Simulation summary

When unstrained LaPd2Sb2 (P4/nmm) is measured, the band gap is 0 eV (a metal, no gap).
Q: What does GGA-PBEsol give for LaPd₂Sb₂ in P4/nmm (+1% (100) biaxial strain)?
A: The calculated E_gap is 0.0 eV.

Task: estimate the HSE06 result for GaAlAs2 in P3m1.
Answer: calculated E_gap 1.6 eV

Q: What does HSE06@PBE give for ordered Sn₀.₂₅Ge₀.₂₅Si₀.₅O₂ in Pm (-1% (010) biaxial strain)?
A: The calculated E_gap is 4.0 eV.

Q: What does LDA give for NbWO₄ in Cmmm (+2.25% [001] uniaxial strain)?
A: The calculated E_gap is 0.0 eV.

Measurements on WO3 (phase not stated) find a band gap of 2.7 eV (indirect, approximate).
Q: What does GGA-PBE give for WO3 in P4/nmm?
A: The calculated E_gap is 0.4 eV.

Task: estimate the WC result for ordered Ga₀.₅Al₀.₅N in P3m1.
Answer: calculated E_gap 2.6 eV

In the lab, unstrained HfSiO4 (amorphous) shows a band gap of 6.0 eV.
Q: What does GGA-PBEsol give for HfSiO₄ in P6̄m2 (-4.5% (0001) biaxial strain)?
A: The calculated E_gap is 4.5 eV.

Task: estimate the WC result for a free-standing 2D crystal of LaYTe₆ (under an in-plane biaxial strain of +0.75%).
Answer: calculated E_gap 0.0 eV

Measurements on W0.5Mo0.5Se2 (monolayer, P63/mmc) find an optical gap of 1.57 eV (monolayer, 300 K, photoluminescence).
Task: estimate the HSE06 result for ordered W₀.₅Mo₀.₅Se₂ in P6̄m2 (+3.6% (0001) biaxial strain).
Answer: calculated E_gap 0.9 eV

Task: estimate the HSE06@PBE result for AlB2N3 in Cm (+2% uniaxial strain along [001]).
Answer: calculated E_gap 4.2 eV

Task: estimate the GGA-PBE result for antifluorite K₂Te (biaxially strained by +1% in the (110) plane, cell otherwise fixed).
Answer: calculated E_gap 2.1 eV

Task: estimate the r²SCAN result for Mg2In2O5 in P63/mmc (+2% biaxial strain in the (11-20) plane, other dimensions held).
Answer: calculated E_gap 1.9 eV